Relaxed structures from a DFT study of interstitial Pt in MgAl2O4 (Fd-3m)

They can include metastable forms and reference structures, such as a clean host or a free molecule. Learned potentials proposed many of the starting structures, and made any amorphous part.

A periodic cell (Al24Mg12O48Pt, charge -1, atomic moments summing to 0.8 μB), relaxed in r2SCAN with forces of up to 0.12 eV/Å left:
85
Lattice="-8.0847 -4.0424 4.0424 -4.0424 4.0424 8.0847 -4.0424 8.0847 -4.0424" pbc="T T T"
Al -4.143 6.159 -2.107
O -5.992 6.165 -1.859
Al -6.155 8.076 -1.902
O -10.03 3.986 -0.215
Al -8.103 4.053 -0.058
O -4.146 6.179 -0.102
Al -6.089 6.019 -0.018
O -5.96 7.955 -0.028
O -3.952 1.879 0.133
Al -2.057 1.934 0.128
O -6.198 4.121 0.06
O -8.018 5.94 0.061
Mg -7.169 1.01 0.958
Mg -7.112 9.135 1.037
Mg -11.075 4.995 1.085
O -10.361 2.112 1.826
O -6.238 5.885 1.828
O -8.017 4.143 1.854
O -4.024 0.108 1.988
O -2.183 1.882 1.988
Al -4.123 1.982 2.025
O -4.213 3.825 2.027
Al -6.105 3.995 1.979
Al -8.116 6.063 1.979
O -8.28 7.96 2.018
O -6.016 2.108 2.116
O -10.004 6.182 2.12
O -12.309 3.978 2.158
Al -10.215 0.383 2.349
O -8.347 0.643 2.448
Mg -5.116 7.152 2.629
Mg -5.148 -1.024 3.048
Mg -9.024 2.97 3.002
O -6.34 8.404 3.598
O -4.183 2.125 3.909
O -5.953 3.938 3.884
Al -4.038 4.033 3.92
O -8.177 6.213 3.9
O -9.983 7.997 3.913
Al -8.096 8.147 3.945
Al -12.075 4.064 4.01
Al -10.066 6.082 4.015
O -8.144 -1.845 4.084
O -10.089 -0.153 4.076
Al -8.106 0.102 4.149
Al -6.082 2.053 4.05
O -10.158 4.173 4.083
O -11.965 5.979 4.096
O -8.087 10.108 4.09
O -6.221 0.145 4.157
O -7.939 2.051 4.297
Mg -6.993 5.123 5.038
Mg -11.093 9.145 5.003
Mg -11.184 1.074 5.222
O -3.818 4.021 5.84
O -11.928 4.219 5.863
O -10.169 5.994 5.917
O -7.97 8.281 5.923
O -7.97 0.16 6.001
O -6.153 1.935 5.983
Al -10.04 4.084 6.019
Al -12.083 6.101 6.003
O -13.968 6.254 6.01
Al -6.078 0.029 6.052
Al -8.047 2.106 6.106
O -9.905 2.204 6.093
O -12.198 8.015 6.108
O -8.166 4.009 6.209
O -5.836 5.373 6.551
Mg -9.074 -1.025 7.042
Mg -5.185 3.226 7.021
Mg -9.054 7.085 7.064
O -11.924 1.791 7.579
Al -14.217 6.138 7.934
O -12.28 6.225 7.898
Al -10.148 2.052 7.993
O -8.228 2.157 7.987
O -10.008 3.956 7.956
O -10.174 0.133 8.089
Al -8.114 4.041 8.126
O -6.255 4.013 8.428
Pt -13.055 3.115 9.007
Al -10.027 -0.004 9.956
O -10.266 1.887 9.952
Al -12.088 1.68 10.433

A periodic cell (Al24Mg12O48Pt, charge -2), relaxed in r2SCAN with forces of up to 0.42 eV/Å left:
85
Lattice="-8.0847 -4.0424 4.0424 -4.0424 4.0424 8.0847 -4.0424 8.0847 -4.0424" pbc="T T T"
Al -2.102 4.067 -1.959
Al -4.101 6.056 -2.011
O -5.969 6.247 -1.851
Pt -9.09 5.214 -1.008
O -4.146 6.206 -0.109
O -5.798 8.11 -0.146
Al -2.014 2.08 0.005
Al -7.749 3.722 -0.001
Al -6.045 6.195 0.037
O -3.926 1.984 0.079
O -6.015 4.239 0.243
O -7.797 6.672 0.281
Mg -11.028 5.053 0.861
Mg -7.133 8.91 0.955
Mg -6.998 0.823 1.078
O -3.849 0.241 1.856
O -10.297 1.905 1.913
O -2.099 2.001 1.908
O -7.915 4.166 1.869
Al -1.953 0.071 2.011
Al -4.011 2.095 1.99
O -6.132 6.007 1.972
Al -8.072 6.146 1.999
O -5.94 2.13 2.14
O -12.196 3.964 2.084
Al -6.031 4.115 2.071
O -9.973 6.171 2.107
Al -10.106 8.118 2.097
O -8.342 0.041 2.193
O -4.132 3.968 2.162
O -8.237 8.06 2.277
Mg -9.046 2.982 2.936
Mg -5.042 -0.555 3.044
Mg -5.05 7.167 3.035
O -8.206 -1.83 3.921
O -4.144 2.141 3.949
O -5.963 3.966 3.923
O -8.173 6.138 3.897
O -10.025 -0.063 3.992
Al -12.048 4.047 3.966
O -10.177 4.056 4.047
Al -4.065 4.129 4.008
Al -10.07 6.002 4
O -10.076 7.893 3.962
Al -8.119 0.061 4.087
Al -6.066 2.089 4.111
O -11.944 5.922 4.139
Al -8.183 8.011 4.131
O -6.229 0.229 4.245
O -7.974 1.968 4.197
O -6.241 8.148 4.194
O -8.224 9.774 4.28
Mg -11.137 1.06 5.07
Mg -7.06 5.084 5.078
Mg -11.147 9.075 5.188
O -4.079 4.266 5.832
O -9.97 5.713 5.817
O -11.93 4.087 5.915
O -7.974 0.14 6.005
O -6.129 1.967 6.025
Al -9.997 3.956 5.979
Al -12.006 5.924 6.032
O -8.005 8.132 6.044
Al -8.021 2.024 6.126
O -13.959 6.015 6.097
O -9.945 2.103 6.193
O -8.081 3.878 6.163
O -5.962 6.229 6.183
O -11.319 7.523 6.319
Mg -9.26 7.055 7.003
Mg -9.068 -0.996 7.142
Mg -4.898 3.077 7.203
O -9.913 4.026 7.841
O -14.958 7.535 7.824
O -8.171 2.151 8.019
O -12.029 1.979 8.13
Al -10.083 2.111 8.121
Al -8.034 4.095 8.052
Al -14.259 5.936 8.104
O -12.298 6.008 8.066
O -10.249 0.138 8.242
O -6.13 4.222 8.19
O -10.39 2.648 9.84
Al -10.428 -0.311 10.112
Al -12.145 2.166 10.088

A periodic cell (Al24Mg12O48Pt, charge -2), relaxed in r2SCAN with forces of up to 0.39 eV/Å left:
85
Lattice="-8.0847 -4.0424 4.0424 -4.0424 4.0424 8.0847 -4.0424 8.0847 -4.0424" pbc="T T T"
Al -4.135 6.142 -2.114
Al -6.16 8.066 -1.872
O -5.983 6.15 -1.838
O -10.032 3.986 -0.227
Al -8.107 4.037 -0.061
O -4.142 6.178 -0.078
Al -6.086 6 -0.014
O -5.959 7.947 -0.005
Al -2.057 1.933 0.142
O -6.199 4.104 0.054
O -8.024 5.923 0.055
O -3.948 1.867 0.156
Mg -7.249 0.954 1.005
Mg -11.091 4.99 1.064
Mg -7.108 9.124 1.088
O -10.384 2.124 1.787
O -8.023 4.121 1.849
O -6.253 5.86 1.816
O -4.036 0.102 2.024
O -2.175 1.872 2.002
Al -4.132 1.966 2.043
O -4.218 3.791 2.012
Al -6.109 3.97 1.977
Al -8.127 6.038 1.974
O -8.313 7.926 1.991
O -6.019 2.089 2.122
O -10.02 6.162 2.114
O -12.311 3.97 2.164
Al -10.149 0.382 2.328
O -8.386 0.855 2.555
Mg -5.104 7.14 2.555
Mg -8.99 2.886 2.994
Mg -5.173 -1.031 3.064
O -6.376 8.421 3.457
O -4.169 2.124 3.925
O -5.927 3.946 3.878
Al -4.026 4.052 3.902
O -8.18 6.2 3.888
O -9.985 7.983 3.91
Al -8.094 8.139 3.933
Al -12.053 4.054 4.005
Al -10.058 6.065 4.007
O -8.141 -1.82 4.068
O -10.101 -0.156 4.088
Al -6.067 2.068 4.073
O -10.142 4.159 4.075
O -11.953 5.974 4.088
O -8.103 10.111 4.075
Al -8.117 0.152 4.161
O -6.234 0.16 4.166
O -7.876 2.147 4.38
Mg -11.076 9.155 5.001
Mg -6.954 5.14 5.055
Mg -11.183 1.086 5.273
O -3.809 4.041 5.818
O -11.908 4.236 5.851
O -10.161 6.002 5.909
O -7.974 8.286 5.912
O -7.971 0.172 6.011
O -6.119 1.928 6.026
Al -10.02 4.093 6.021
Al -12.08 6.113 5.996
O -13.956 6.29 5.979
Al -6.087 0.024 6.054
Al -8.014 2.14 6.141
O -9.859 2.226 6.08
O -12.187 8.029 6.105
O -8.159 4.046 6.248
O -5.829 5.263 6.623
Mg -9.069 -1.026 7.048
Mg -5.19 3.274 7.031
Mg -9.03 7.079 7.068
O -11.881 1.774 7.44
Al -14.227 6.132 7.914
O -12.284 6.215 7.886
Al -10.158 2.063 7.973
O -8.232 2.161 8.005
O -10.022 3.962 7.971
O -10.158 0.146 8.079
Al -8.121 4.043 8.153
O -6.279 3.964 8.484
Pt -13.176 3.054 8.905
Al -10.032 0.025 9.949
O -10.277 1.907 9.935
Al -12.154 1.717 10.39

A periodic cell (Al24Mg12O48Pt, charge +5, atomic moments summing to 0.9 μB), relaxed in r2SCAN with forces of up to 0.57 eV/Å left:
85
Lattice="-8.0847 -4.0424 4.0424 -4.0424 4.0424 8.0847 -4.0424 8.0847 -4.0424" pbc="T T T"
Al -4.079 6.019 -1.987
Al -5.989 8.026 -2
O -5.967 6.157 -1.908
O -9.98 4.087 -0.161
Mg -9.715 6.22 -0.227
Al -8.008 4.028 -0.059
O -4.141 6.15 -0.098
O -5.957 7.956 -0.116
Al -1.927 1.983 -0.03
Al -6.055 6.064 -0.003
O -3.828 1.874 0.066
O -6.128 4.144 0.129
O -7.915 5.899 0.159
Mg -7.077 9.049 0.987
Mg -11.24 4.909 1.117
Mg -7.842 1.84 1.653
O -3.967 0.156 1.832
Pt -5.923 -0.004 1.901
O -10.011 1.864 1.915
O -2.039 1.863 1.872
O -7.907 3.972 1.915
O -6.163 5.976 1.944
O -9.979 6.195 1.944
Al -3.886 2.096 1.982
Al -5.986 4.159 1.993
Al -8.034 6.08 2.042
O -7.936 -0.131 2.072
O -5.871 1.997 2.077
O -4.108 3.92 2.079
O -8.205 7.989 2.149
Al -10.067 8.097 2.141
O -12.229 3.84 2.201
Mg -5.01 7.091 3.054
Mg -9.183 3.148 3.177
O -8.022 -1.916 3.871
O -9.907 -0.141 3.87
O -6.098 0.101 3.909
O -4.086 2.135 3.878
O -5.896 3.914 3.869
O -8.229 6.145 3.902
O -7.897 1.886 3.998
Al -3.977 4.028 3.995
O -10.002 7.957 3.958
Al -8.084 -0.016 4.061
Al -5.954 2.074 4.06
Al -12.151 4.029 4.087
Al -10.119 6.08 4.103
Al -8.075 8.07 4.052
O -10.265 4.218 4.167
O -12.009 5.95 4.162
O -6.172 8.153 4.182
O -7.924 9.995 4.206
Mg -11.076 1 4.996
Mg -7.025 5.076 4.98
Mg -11.13 9.103 5.073
O -7.893 0.109 5.884
O -6.12 1.878 5.886
O -3.851 4.14 5.914
Al -8.035 2.027 5.989
O -11.994 4.144 5.977
Al -10.109 4.071 6.014
O -10.201 5.941 5.988
Al -14.102 7.939 6.003
Al -6.16 8.044 6.043
O -7.979 8.184 5.978
O -9.936 2.148 6.097
O -8.162 3.935 6.093
Al -12.105 6.034 6.076
O -5.869 6.177 6.14
O -12.238 7.955 6.146
O -14.052 6.123 6.181
Mg -4.962 2.978 7.044
Mg -9.02 -1.031 7.053
Mg -9.095 7.038 7.108
Al -10.047 1.915 7.944
O -8.132 2.137 7.89
Al -7.9 4.025 7.918
O -12.268 6.199 7.936
O -9.901 3.855 8.023
O -11.944 1.878 8.147
Al -14.149 6.019 8.051
O -10.146 0.092 8.168
O -6.075 4.118 8.183
O -10.146 2.024 9.929
Al -12.128 1.937 10.014

A periodic cell (Al24Mg12O48Pt, charge +4), relaxed in r2SCAN with forces of up to 0.14 eV/Å left:
85
Lattice="-8.0847 -4.0424 4.0424 -4.0424 4.0424 8.0847 -4.0424 8.0847 -4.0424" pbc="T T T"
Al -4.08 5.998 -1.998
Al -2.062 3.994 -1.874
O -6 6.147 -1.894
O -10.01 3.847 -0.092
O -4.198 6.116 -0.111
Al -2.002 2.006 0.014
Al -8.097 3.978 0.048
Al -6.115 5.927 -0.048
O -5.981 7.912 0.03
O -8.017 5.863 0.121
O -3.902 1.896 0.155
O -6.193 4.079 0.152
Mg -6.407 9.879 0.222
Mg -11.149 5.011 1.005
Mg -6.957 1.125 1.168
Al -2.039 -0.065 1.927
O -3.92 0.094 1.905
O -10.238 1.826 1.939
O -7.983 4.082 1.94
O -6.268 5.984 1.883
O -8.219 -0.135 2.001
Al -4.052 2.034 2.039
Al -8.202 5.927 2.043
Pt -6.154 7.974 2.044
O -2.113 1.856 2.085
Al -6.038 4.02 2.089
O -10.055 6.149 2.142
O -5.896 2.171 2.201
O -12.284 3.885 2.154
O -4.143 3.944 2.157
O -8.147 7.858 2.205
Mg -5.009 -1.009 3.068
Mg -9.114 2.98 3.068
O -10.054 7.931 3.933
O -8.178 -1.895 3.951
O -9.965 -0.123 3.999
Al -8.045 0.014 4.042
O -4.16 2.152 3.952
Al -12.094 3.943 4.003
O -5.951 3.95 3.966
Al -10.148 6.022 4.047
O -8.27 6.103 3.967
O -6.151 0.108 4.139
O -7.941 1.91 4.139
Al -6.021 2.026 4.088
Al -4.081 4.049 4.064
Al -8.201 8.007 4.136
O -6.211 8.132 4.057
O -10.271 4.1 4.194
O -12.151 5.886 4.181
O -8.004 9.92 4.2
Mg -11.131 1.02 5.096
Mg -7.053 5.066 5.067
Mg -11.168 9.064 5.07
O -7.917 0.164 5.909
Al -6.067 0.009 6.032
O -6.147 1.898 5.969
O -12.197 4.095 5.974
O -3.886 4.124 6.006
O -10.266 5.878 5.967
O -7.979 8.12 5.982
Al -8.041 2.031 6.058
Al -9.999 3.998 6.063
Al -12.089 6.065 6.097
O -9.967 2.119 6.193
O -8.173 3.94 6.215
O -14.055 5.97 6.21
O -5.942 6.172 6.204
O -12.271 7.89 6.219
Mg -8.927 -0.924 6.951
Mg -5.02 2.983 7.074
Mg -9.103 7 7.11
Mg -12.34 3.624 7.916
O -8.205 2.133 7.993
O -10.152 3.92 7.965
O -12.273 6.007 8.002
Al -10.062 1.955 8.103
Al -8.057 4.031 8.103
O -10.163 -0.074 8.248
O -11.941 1.827 8.244
O -6.137 4.155 8.191
Al -14.214 6.064 8.174
O -10.17 1.898 10.016
Al -10.106 0.072 10.163
Al -12.111 1.955 10.161

A periodic cell (Al24Mg12O48Pt, charge +2), relaxed in r2SCAN with forces of up to 0.31 eV/Å left:
85
Lattice="-8.0847 -4.0424 4.0424 -4.0424 4.0424 8.0847 -4.0424 8.0847 -4.0424" pbc="T T T"
Al -4.074 6.018 -2.032
Al -6.02 8.051 -2.043
O -5.986 6.142 -1.924
O -10.047 3.903 -0.118
O -4.192 6.103 -0.091
O -6 8.005 -0.095
Al -1.946 2.084 -0.032
Al -8.108 4.028 -0.003
Al -6.093 6.014 -0.017
O -3.842 1.972 0.136
O -6.188 4.123 0.099
O -7.979 5.956 0.099
Mg -7.04 1.053 0.981
Mg -11.181 5.05 1.001
Mg -7.25 8.827 1.168
O -3.846 0.189 1.912
O -10.265 1.892 1.875
O -7.953 4.12 1.895
O -6.21 5.97 1.912
O -8.183 -0.056 2.049
O -1.928 1.997 1.978
Al -4.05 2.07 1.985
Al -6.049 4.046 2.002
Al -8.106 5.981 2.021
O -5.898 2.148 2.121
O -4.13 3.951 2.146
O -9.923 6.037 2.083
O -12.239 3.862 2.158
O -8.33 7.901 2.277
Mg -4.995 -0.985 2.974
Mg -9.134 3.033 2.964
Mg -5.035 7.043 3.032
O -10.548 7.777 3.719
O -8.147 -1.83 3.88
O -9.979 -0.059 3.864
Al -8.063 0.104 3.869
O -4.013 2.121 3.947
O -5.907 3.957 3.92
O -7.907 2.028 4.038
Al -6.033 2.069 4.012
Al -10.079 5.939 4.023
O -8.234 6.181 3.981
O -6.086 0.161 4.082
Al -12.119 3.894 4.093
Al -4.059 4.149 4.057
Al -7.96 8.029 4.069
O -6.156 8.188 4.113
O -8.033 9.923 4.123
O -10.223 4.099 4.163
O -12.167 5.717 4.288
Mg -7.036 5.067 5.044
Mg -11.211 9.076 5.048
Mg -11.049 0.995 5.08
O -7.992 0.353 5.641
Al -6.061 0.024 5.934
O -6.12 1.941 5.911
O -10.236 5.959 5.93
O -8.017 8.161 5.906
Al -8.06 2.146 5.997
O -11.993 4.102 6.006
O -3.952 4.211 5.974
Al -10.096 4.047 6.092
Al -12.126 6.015 6.136
O -14.12 6.127 6.079
O -5.934 6.211 6.138
O -9.962 2.175 6.173
O -8.165 4.001 6.169
O -12.285 7.934 6.186
Pt -8.253 -1.074 6.861
Mg -5.048 3.057 7.071
Mg -9.084 7.049 7.078
O -8.151 2.185 7.943
Mg -10.108 -1.757 8.046
O -9.935 3.984 7.986
O -12.285 6.159 7.974
Al -10.063 2.042 8.072
Al -8.032 4.085 8.077
Al -14.187 6.063 8.07
O -11.989 1.962 8.198
O -6.109 4.218 8.21
O -10.271 0.152 8.262
O -10.187 1.958 9.988
Al -12.105 2.073 10.084
Al -14.137 4.052 10.082
Al -10.139 0.079 10.15

A periodic cell (Al52Mg26O104Pt, charge +2), relaxed in r2SCAN with forces of up to 0.36 eV/Å left:
183
Lattice="12.1271 4.0424 0 4.0424 0 12.1271 0 -12.1271 4.0424" pbc="T T T"
Mg 9.095 1.029 1.021
O 1.895 -2.135 1.912
O 10.014 -2.148 1.911
O 4.169 0.099 1.906
O 12.21 0.112 1.89
Al 2.008 -4.038 2.015
Al 6.08 -0.002 2.019
Al 12.118 2.036 2.02
O 3.922 -4.135 2.128
Al 8.09 -2.015 2.056
O 6.19 -1.921 2.15
O 7.992 -0.113 2.134
O 10.215 2.168 2.13
Mg 3.045 -1.018 3.02
Mg 11.099 -0.98 3.033
Mg 7.072 -5.056 3.062
O 3.936 -5.931 3.923
O 2.127 -4.132 3.918
O 7.985 -1.909 3.947
O 6.186 -0.113 3.93
O 12.02 2.167 3.923
O 6.182 -8.171 3.956
Al 2.038 -6.041 4.027
O 12.034 -5.935 3.972
O 10.241 -4.133 3.952
Al 4.03 -4.028 4.041
Al 8.08 0.022 4.04
Al 10.098 2.058 4.035
O 4.174 -10.223 4.148
Al 6.08 -10.097 4.052
Al 8.086 -8.053 4.076
Al 10.121 -6.033 4.078
Al 12.154 -4.02 4.052
O 12.242 -2.101 4.116
Al 6.07 -2.015 4.053
O 9.976 0.151 4.129
O 1.923 -7.949 4.152
O 10.002 -7.927 4.189
O 8.212 -6.132 4.193
O 5.953 -3.931 4.168
O 4.157 -2.121 4.165
O 1.955 0.122 4.177
O 8.181 1.941 4.152
Mg 1.036 -11.125 5.045
Mg 5.061 -7.037 5.039
Mg 13.177 1.078 5.019
Mg 9.097 -3.024 5.068
Mg 5.089 1.004 5.05
O 1.927 -6.136 5.92
O 12.26 -3.868 5.947
O 8.185 0.144 5.948
O 9.975 1.969 5.936
O 5.973 -10.216 5.951
Al 4.07 -10.116 6.033
O 8.205 -7.931 5.991
O 10.014 -6.115 6.008
O 4.13 -3.931 5.962
O 5.953 -2.137 5.97
Al 12.14 -1.93 5.967
Al 10.093 0.071 6.021
O 2.152 -9.996 6.146
O 3.966 -8.192 6.136
Al 2.037 -8.05 6.058
Al 10.119 -8.045 6.09
Al 8.103 -6.035 6.092
Al 6.018 -4.041 6.056
Al 4.05 -2.016 6.073
Al 2.082 0.016 6.083
O 11.974 0.032 6.081
O 12.031 -8.167 6.182
O 6.178 -5.941 6.2
O 7.977 -4.123 6.24
O 2.153 -1.868 6.184
O 10.197 -1.854 6.159
O 3.975 -0.085 6.206
Mg 7.076 -9.085 7.065
Mg 2.99 -5.042 7.105
Mg 11.232 -5.031 7.084
Mg 7.087 -1.003 7.055
O 12.058 -1.572 7.755
O 3.986 -10.022 7.942
O 2.225 -8.256 7.943
Al 2.074 -10.148 8.017
O 10.236 -8.156 7.994
Al 4.098 -8.118 8
O 7.972 -5.896 8.014
O 6.076 -4.155 8
O 3.942 -1.897 7.99
Al 10.036 -1.854 8.048
O 10.165 -0.003 7.95
Al 12.114 0.203 8.013
Al 12.15 -8.074 8.087
Al 6.038 -6.078 8.087
Al 7.878 -4.014 8.104
Al 4.111 -0.039 8.136
Al 14.168 2.084 8.098
O 5.948 -7.981 8.227
O 4.136 -6.202 8.205
O 12.295 -6.169 8.237
O 8.207 -2.179 8.171
O 6.016 0.078 8.239
O 14.033 0.2 8.186
O 12.247 2.031 8.196
O 10.54 -3.692 8.373
Mg 9.095 -7.057 9.11
Mg 4.988 -3.018 9.138
Mg 9.078 1.06 9.146
Pt 12.272 -2.8 9.166
Mg 14.161 -3.991 9.848
O 8.214 -3.96 9.938
O 4.034 -8.002 10.036
O 12.294 -7.961 10.019
O 5.924 -6.189 10.011
O 14.124 -6.069 10.034
O 12.202 0.188 9.964
O 14.037 1.954 10.01
Al 8.08 -10.078 10.104
Al 6.071 -8.098 10.138
Al 4.065 -6.042 10.089
O 9.885 -2.057 10.061
Al 8.059 -1.998 10.139
O 14.058 -1.981 10.142
Al 6.088 -0.008 10.145
Al 14.08 0.041 10.077
O 4.191 0.079 10.059
Al 12.124 2.081 10.131
O 6.158 -9.982 10.247
O 7.961 -8.166 10.228
Al 12.129 -6.131 10.153
O 10.235 -5.914 10.218
O 3.851 -4.191 10.192
Al 10.057 -4.012 10.204
O 6.18 -1.941 10.22
O 7.974 -0.115 10.229
O 10.221 2.171 10.233
O 12.165 -4.288 10.44
Mg 11.096 -9.051 11.101
Mg 7.068 -5.055 11.121
Mg 11.145 -1.001 11.116
Mg 15.142 3.056 11.16
Mg 3.205 -9.286 11.385
O 7.986 -9.967 12.028
O 6.152 -8.191 12.034
O 14.313 -8.135 12.034
O 3.866 -5.968 11.964
O 7.958 -1.937 12.032
O 6.187 -0.135 12.036
O 14.208 -0.129 11.984
O 12.031 2.163 12.039
Al 8.083 -8.064 12.143
O 12.002 -6.001 12.08
O 10.216 -4.147 12.051
Al 4.005 -4.037 12.123
Al 6.055 -2.03 12.14
Al 8.104 -0.01 12.136
Al 6.133 -10.128 12.186
O 9.988 -7.956 12.245
O 8.197 -6.155 12.234
Al 10.101 -6.073 12.161
O 14.088 -3.958 12.187
O 5.92 -3.946 12.215
O 4.135 -2.14 12.23
Al 14.102 -2.009 12.159
O 10.018 0.109 12.242
Al 12.124 -4.088 12.26
O 12.227 -2.169 12.282
O 4.286 -10.31 12.369
Mg 5.039 -7.042 13.14
Mg 13.158 -7.087 13.189
Mg 9.092 -3.011 13.168
O 8.195 -7.951 14.045
O 6.01 -10.231 14.102
O 9.991 -6.152 14.055
O 12.283 -3.956 14.086
Al 4.102 -10.133 14.233
Al 10.105 -8.06 14.173
Al 8.082 -6.041 14.15
O 6.171 -5.936 14.246
Al 14.194 -4.045 14.188
O 3.959 -8.202 14.263
O 12.019 -8.155 14.298
O 14.3 -5.947 14.271
Mg 7.104 -9.07 15.191

A periodic cell (Al52Mg26O104Pt, charge +2), relaxed in r2SCAN:
183
Lattice="12.1271 4.0424 0 4.0424 0 12.1271 0 -12.1271 4.0424" pbc="T T T"
Al 6.027 1.985 0.028
Mg 9.101 0.999 1.049
O 1.914 -2.142 1.918
O 9.983 -2.104 1.933
O 4.131 0.103 1.915
O 12.232 0.106 1.918
Al 2.009 -4.059 2.009
Al 6.041 -0.001 2.042
Al 12.141 2.021 2.033
O 3.921 -4.182 2.106
Al 8.064 -1.987 2.051
O 6.159 -1.902 2.145
O 7.961 -0.096 2.16
O 10.234 2.141 2.15
Mg 3.02 -1.009 3.032
Mg 11.11 -0.992 3.045
Mg 7.051 -5.061 3.056
O 3.91 -5.976 3.898
O 11.968 -5.998 3.926
O 2.116 -4.181 3.909
O 10.176 -4.197 3.922
O 6.115 -8.232 3.979
Al 1.994 -6.088 4.011
Al 10.062 -6.098 4.049
Al 4.027 -4.053 4.023
Al 12.096 -4.059 4.035
Al 6.047 -2.015 4.046
O 7.966 -1.897 3.953
O 6.161 -0.107 3.95
O 12.045 2.155 3.957
O 4.123 -10.242 4.144
Al 8.045 -8.142 4.118
O 1.874 -8.004 4.112
O 9.97 -8 4.147
O 8.176 -6.211 4.146
O 5.933 -3.93 4.142
O 12.209 -2.157 4.131
O 4.127 -2.138 4.147
Al 8.081 0.007 4.057
O 8.23 1.93 4.15
Al 10.131 2.031 4.051
O 10.007 0.127 4.167
O 1.95 0.16 4.181
Mg 1.011 -11.134 5.046
Mg 5.045 -7.039 5.044
Mg 9.096 -3.029 5.05
Mg 13.145 0.985 5.043
Mg 5.026 1.02 5.052
O 1.889 -6.188 5.914
O 12.213 -3.954 5.925
O 4.135 -3.937 5.929
O 5.926 -10.229 5.96
Al 4.026 -10.119 6.036
Al 1.988 -8.096 6.015
O 8.204 -7.983 5.979
O 10 -6.188 5.952
Al 6.067 -4.037 6.045
Al 4.032 -2.053 6.049
O 5.937 -2.14 5.953
O 8.224 0.108 5.971
O 10.009 1.933 5.971
Al 8.126 2.003 6.034
O 3.906 -8.188 6.088
Al 10.115 -8.088 6.08
Al 8.09 -6.06 6.062
O 6.194 -5.935 6.14
Al 12.117 -2.038 6.057
Al 2.066 -0.023 6.055
Al 10.119 -0.012 6.066
O 2.117 -10.001 6.159
O 12.031 -8.18 6.195
O 7.989 -4.151 6.159
O 2.103 -1.909 6.189
O 10.22 -1.922 6.173
O 3.938 -0.153 6.205
O 12.021 -0.119 6.175
Mg 7.082 -9.135 7.048
Mg 2.978 -5.026 7.025
Mg 7.098 -1.05 7.048
Mg 11.125 -5.063 7.074
O 3.951 -9.951 7.928
O 2.124 -8.168 7.91
Al 4.042 -8.002 7.907
O 10.247 -8.169 8.005
Al 6.075 -6.013 8.036
O 7.987 -5.943 7.966
O 6.198 -4.127 7.952
O 3.886 -1.96 7.989
O 12.02 -1.934 7.977
O 10.216 -0.123 7.976
Al 2.071 -10.057 8.065
Al 12.159 -8.065 8.089
O 5.999 -7.937 8.107
O 4.19 -6.069 8.081
Al 8.1 -4.041 8.073
Al 10.117 -2.039 8.088
Al 4.051 -0.139 8.128
Al 12.114 -0.025 8.088
Al 14.105 1.986 8.095
O 12.294 -6.13 8.244
O 10.013 -3.956 8.211
O 8.213 -2.144 8.195
O 5.963 0.064 8.186
O 14.01 0.107 8.2
O 12.214 1.912 8.219
Mg 9.101 -7.046 9.089
Mg 13.16 -3.051 9.108
Mg 5.067 -3.048 9.086
Mg 9.085 0.979 9.092
O 4.125 -7.744 9.68
Al 6.135 -8.031 9.953
O 12.305 -7.904 10.017
O 5.974 -6.145 9.96
Al 4.027 -5.957 10.041
O 8.21 -3.954 10.003
O 10.002 -2.148 10.009
O 4.171 0.031 10.043
O 12.214 0.094 10.001
O 13.994 1.924 10.006
O 6.297 -10.057 10.142
O 14.23 -6.085 10.081
Al 12.098 -6.031 10.097
Al 10.098 -4.039 10.114
Al 8.089 -2.041 10.107
Al 6.073 -0.045 10.124
Al 14.121 0.009 10.117
O 3.914 -4.109 10.21
O 6.182 -1.94 10.215
O 14.239 -1.878 10.207
O 7.967 -0.13 10.211
Al 12.07 1.95 10.154
O 10.165 2.087 10.244
O 7.975 -8.153 10.268
O 10.24 -5.974 10.267
O 12.015 -4.157 10.261
Pt 3.902 -9.166 10.903
Mg 11.184 -9.103 11.079
Mg 7.078 -5.052 11.122
Mg 11.087 -1 11.126
Mg 15.148 2.979 11.156
O 5.64 -8.375 11.787
O 7.966 -9.937 12.037
O 14.208 -8.147 12.039
O 3.913 -5.937 11.98
O 7.973 -1.93 12.016
O 6.172 -0.127 12.016
O 14.247 -0.097 12.023
Al 6.124 -10.212 12.094
Al 8.291 -8.104 12.107
O 12.136 -5.986 12.068
Mg 14.14 -5.801 12.091
O 10.219 -4.182 12.054
Al 4.03 -4.037 12.135
Al 6.065 -2.041 12.132
Al 14.137 -2.009 12.12
Al 8.077 -0.022 12.133
O 11.977 2.077 12.072
O 8.199 -6.231 12.221
Al 10.133 -6.064 12.167
O 5.945 -3.947 12.236
Al 12.071 -3.944 12.172
O 10.102 -7.985 12.259
O 13.944 -3.897 12.312
O 4.159 -2.14 12.26
O 12.208 -2.086 12.261
O 9.971 0.089 12.257
O 4.004 -10.451 12.376
Mg 4.94 -7.089 13.13
Mg 9.084 -3.025 13.159
Mg 12.971 -7.357 13.326
O 5.939 -10.231 13.996
O 8.165 -8.006 13.984
O 9.993 -6.215 14.049
Al 8.054 -6.078 14.135
O 12.186 -3.901 14.081
Al 4.046 -10.17 14.219
Al 10.062 -8.134 14.222
O 6.147 -5.998 14.213
O 14.178 -6.008 14.164
Al 14.097 -3.98 14.2
O 3.875 -8.253 14.259
O 11.904 -8.313 14.385
Mg 7.062 -9.123 15.149
